DFT results

compound  symmetry  system  method  remark  volume [Å³ per atom]  observed
AuBi3  Pm-3m  -  r²SCAN  -  27.8  -
HfZrSe2Te2  Pm  -2.4% uniaxial strain along [001]  PBE+D3(BJ)  -  26.1  -
O8Ti3W  C2/m  -  GGA-PBEsol  doubtful  10.6  -
Co4MoNb  F-43m  (001) biaxial strain, ε = -2.4%  GGA-PBEsol  -  11.6  -
Cd4SeTe3  R3m  +1% biaxial strain in the (10-10) plane  GGA-PBEsol  -  33.0  -
GST124  R3m  -  r²SCAN+rVV10  -  31.2  -
CuHfN2  P3m1  -  PET-MAD-S 1.6 (machine-learned potential)  -  11.5  -
GeSi11  P-4m2  (001) biaxial strain, ε = +2.4%  PET-OMat-S (machine-learned potential)  -  21.3  -
thorium oxytelluride  P4/nmm  -  SevenNet-l3i5 (machine-learned potential)  -  22.0  volume 21.47 Å³/atom (diffraction)
PbO  Pmn21  +1.5% biaxial strain in the (010) plane  r²SCAN+rVV10  -  19.1  unstrained PbO (P4/nmm): volume 19.65 Å³/atom (30 K, diffraction)
tetragonal silver gallium sulfide  -  1 GPa  GGA-PBEsol  -  20.7  AgGaS2 (I-42d) at ambient pressure: volume 21.15 Å³/atom (diffraction)
TiGe  F-43m  -  GGA-PBE  -  24.9  -
C2NbSi  P3m1  P3m1 ordered phase, 25% dissimilar pairs  PET-OMAD-S (machine-learned potential)  -  12.2  -
Al4MgO8Zn  F-43m  (001) biaxial strain, ε = +1.2%  rigid-ion Morse (force field)  -  9.4  -
NiAs-type ZrTe  P63/mmc  -  revPBE  -  24.3  volume 22.75 Å³/atom (diffraction)
TiSiC2  P63mc  -1% biaxial strain in the (0001) plane  GGA-PBE  -  11.7  -
TaMo3Se5Te3  Pm  -  LDA  -  21.7  -
RhCo4Ag  P-6  -  MACE-MPA-0 (machine-learned potential)  -  12.9  -
cubic strontium molybdate(IV)  -  -  PET-MAD-S 1.6 (machine-learned potential)  -  12.5  -
As5Ga3In3Sb  Cm  -  GGA-PBE  -  27.6  -
alpha-BiLi  -  -  CHGNet 0.3.0 (machine-learned potential)  -  24.7  -
CoFe4Ni2Pt  P4mm  -  PET-OMat-S (machine-learned potential)  -  12.2  -
SnZnO2  R-3m  at 12 GPa  LDA  -  11.4  -
GePb2S2Se  P3m1  -  revPBE  -  26.6  -